Ag5CuSn2 (space group No. 6), +2% (001) biaxial strain; PBE; distance from Ag to its farthest first-shell neighbor 3.130 angstrom
InGa3Al2N6 (space group No. 8); PBEsol; electron band mass 0.19 mₑ
TiTaNbC3 (space group I4mm), -1.6% biaxial strain in the (001) plane; LDA; average DOS within approximately ±0.2 eV of the Fermi level 0.320 states/eV per atom; strain energy Es 14.44 meV per atom; avg. in-plane stress (+ = tension) -14.09 GPa
ordered W0.5Mo0.5Se2 (space group No. 164); PET-MAD-S 1.6 (machine-learned potential) (remark: doubtful: it includes the strain energy of another functional's geometry); heat of formation -0.66 eV/atom
AgCu2Al (space group No. 44), -0.8% strain applied along the [001] axis; PBEsol; V/N 13.4 Å³ per atom
B20 nickel monosilicide (space group No. 198), +2% strain applied along the [001] axis; PET-OMat-S (machine-learned potential); strain energy Es 1.171 meV per atom; tension-positive uniaxial stress 1.493 GPa
ordered GaTe0.5Se0.5, atomically thin sheet, uniaxial strain of +1% in the sheet plane, transverse to the shortest primitive vector; PBEsol; strain energy Es 0.557 meV per atom; uniaxial stress as force per unit width (positive for tension) 0.623 N/m
C15 ScAl2; SCAN; average DOS within approximately ±0.2 eV of the Fermi level 0.556 states/eV per atom
NbNiSi (space group No. 216), under an applied pressure of 1.5 GPa; PET-OMAD-S (machine-learned potential); lowest optical phonon frequency at Γ (imaginary shown as negative) 260.8 cm⁻¹
LiAsO3 (space group R-3c), +1.5% biaxial strain in the (0001) plane; PBEsol; V/N 11.3 Å³ per atom; vs experimental value: unstrained LiAsO3 (R-3): volume = 9.48 Å³/atom (diffraction)
TaWO4 (space group P-421m), +1.5% uniaxial strain along [100]; r2SCAN; average DOS within approximately ±0.4 eV of the Fermi level 0.340 states/eV per atom; strain energy Es 1.431 meV per atom; tension-positive uniaxial stress 2.741 GPa
ThSi (space group P63/mmc), started as wurtzite; r2SCAN; heat of formation -0.29 eV/atom; vs experimental value: ThSi (Pnma): formation enthalpy = -126 kJ/mol (298 K)